Computed values

r2SCAN+rVV10 gives CaTe [F-43m] a cell volume per atom of 43.7 Å³ per atom. When CaTe (Fm-3m) is measured, the volume is 31.93 Å³/atom (diffraction). HSE06 hybrid DFT gives Ag2 P2 Si1 [I-42d] a cell volume per atom of 18.4 Å³ per atom.